First-principles data

| compound | space group | system | theory | result | measured |
|---|---|---|---|---|---|
| potassium copper sulfide (KCu$_{3}$S$_{2}$) | No. 12 | (100) face, 19.8 Å thick film | LAK | computed band gap 0.67 eV | bulk KCu3S2 (C2/m): band gap 1.46 eV (powder, UV-vis absorption) |
| KCsH$_{2}$F$_{4}$ | No. 97 | - | RPBE | atomic volume 18.4 Å3/atom | - |
| Ga$_{3}$As$_{2}$P | No. 119 | - | PBEsol | computed widest band gap in the vicinity of the Fermi level 0.810 eV; computed highest occupied to lowest unoccupied eigenvalue gap 0.810 eV | - |
| hafnium niobium tantalum silicide (HfNbTa$_{4}$Si$_{12}$) | No. 23 | - | PBEsol | formation energy from the elements -0.60 eV per atom | - |
| indium gallium selenide (In$_{2}$GaSe$_{3}$) | No. 1 | - | r2SCAN+D3(BJ) | computed widest band gap in the vicinity of the Fermi level 1.001 eV; computed highest occupied to lowest unoccupied eigenvalue gap 1.001 eV | - |
| PdSeS (100) surface | No. 29 | 5.8 Å thick film | WC | IP 5.45 eV | - |
| Ti$_{4}$CN | No. 65 | - | PBE | electronic density of states near the Fermi level (within about 0.4 eV) 0.567 states/eV per atom | - |
| AuLiGa intermetallic | No. 216 | - | r2SCAN | computed band gap 0.00 eV | - |
| ordered Sc$_{0.5}$Al$_{0.5}$N | No. 166 | silicon atom occupying an aluminum lattice site (SiAl), on 1 of 7 sublattice sites | PBEsol | computed widest band gap in the vicinity of the Fermi level 0.637 eV; computed highest occupied to lowest unoccupied eigenvalue gap 0.000 eV | - |
| lead molybdenum oxide (PbMoO$_{4}$) | No. 15 | - | HSE06@PBE | computed widest band gap in the vicinity of the Fermi level 3.872 eV; computed highest occupied to lowest unoccupied eigenvalue gap 3.872 eV | - |
| Cr$_{3}$Ga intermetallic | No. 223 | - | PET-OMat-S (machine-learned potential) | atomic volume 12.1 Å3/atom | volume 12.58 Å³/atom (diffraction) |
| Si$_{3}$GeSn$_{2}$ (11$\bar{2}$0) surface | No. 156 | d$_{slab}$ = 6.3 Å, hydrogen termination | LDA | computed band gap 1.37 eV | - |